DFT results

compound  space group  system  method  result  expt.
LuCuS2  Pnma  -  HSE06  average volume per atom 20.1 Å³ per atom  volume = 20.06 Å³/atom (diffraction)
LaReC₂  Cmcm, orthorhombic  -  r2SCAN  E_f -0.24 eV atom⁻¹  -
Rb₂AgF₄  I4/mmm, tetragonal  -  r2SCAN  E_f -2.29 eV atom⁻¹  -
Na₂ThSnSe₄  P2/m, monoclinic  -  r2SCAN+rVV10  average volume per atom 27.0 Å³ per atom  -
EuCo2Al9  P6/mmm  -  r2SCAN  density ρ 4.14 g cm⁻³; decomposition energy ΔEd (compound minus competing phases) -33 meV atom⁻¹; cohesion energy 4.07 eV atom⁻¹; density of states at the Fermi level 0.16 per eV per atom  -
NaFe₂Al₃O₉  P-3, trigonal  -  r2SCAN  density ρ 4.16 g cm⁻³; decomposition energy ΔEd (compound minus competing phases) 39 meV atom⁻¹; cohesion energy 5.51 eV atom⁻¹  -
BaS (barium sulfide)  Pm-3m, cubic  -  r2SCAN  total magnetic moment per atom 0.00 μB/atom  -
La5Sm3Mg2Cu2  F-43m  -  the Hubbard-I limit (on PBEsol, with multiplets scaled to measurement)  energy of the unoccupied 4f level above the Fermi level 0.45 eV; mean lanthanide oxidation state in the Hubbard-I limit 3  -
PtPoO₄  P2₁/m, monoclinic  -  r2SCAN+rVV10  density ρ 8.93 g cm⁻³; decomposition energy ΔEd (compound minus competing phases) 102 meV atom⁻¹; cohesion energy 4.14 eV atom⁻¹  -
K₂LiAlH₆  P6₃mc, hexagonal  -  r2SCAN  reaction energy for H₂ evolution 1.04 eV per molecule; first-stage gravimetric H₂ release capacity 3.13 %  -
K4V2O7  C2/m  -  r2SCAN  total magnetic moment per atom 0.00 μB/atom  -
Cs2NiSbAs  Ama2  -  r2SCAN with spin-orbit coupling  valence-band-edge spin splitting calculated with r²SCAN 0.000 meV; Rashba parameter at the VBM (r2SCAN) 0.02 eV Å; CB-edge spin splitting Δc from r2SCAN 27 meV; valley splitting at the valence band maximum (r2SCAN) 0.000 meV  -
KI₃ (potassium triiodide)  Pnma, orthorhombic  -  r2SCAN+rVV10  incompressibility 13 GPa  -
layered lithium iron(III) oxide  -  element: Li  PBEsol+U+V (each end's U and V by linear response)  average voltage for full Li extraction (PBEsol+U+V) 4.33 V  -
BPO₄ (boron phosphate)  Cc, monoclinic  -  HSE06  computed electronic band gap 9.05 eV  -
CrVO3  P2/c  -  r2SCAN+U  largest atomic magnetic moment 2.42 μB; E(lowest non-FM order) − E(FM) -24 meV per magnetic atom  -